Computed values

We ran SevenNet-l3i5 (machine-learned potential) on CdAl4Sb4Se (R3m) and found that its energy of formation is -0.28 eV/atom.
We ran r2SCAN on Cd₃BeTe₄ (P-43m, No. 215) and found that its highest zone-centre vibration of the computed cell is 382.7 cm⁻¹.
We ran HSE06 on Hf5ZrO3 (P31m) and found that its volume is 15.4 Å³/atom.
In experiments on HfS2 (P-3m1), the highest zone-centre phonon is 338 cm⁻¹ (Raman at room temperature). We ran r2SCAN+rVV10 on HfS₂ (hafnium(IV) sulfide) (R-3m, No. 166) (remark: without LO-TO splitting) and found that its top optical phonon is 334 cm-1.
We ran PET-MAD-S 1.6 (machine-learned potential) on In2Ga3BN6 (Pmm2) and found that its lowest optical phonon at the zone centre (negative if imaginary) is -227.4 cm⁻¹.
When SrAu5 (F-43m) is calculated with r2SCAN (remark: doubtful), the density of states within about 0.2 eV of the Fermi level is 0.338 states/eV per atom.
We ran LDA on GaIn₂Ni₃Co₃Hf₃ (Imm2, No. 44) and found that its net moment is 0.00 μB/atom.
We ran HSE06 on InHf₄MgN₂ (P-6m2, No. 187) (remark: doubtful: it includes the strain energy of another functional's geometry) and found that its energy of formation is -0.98 eV/atom.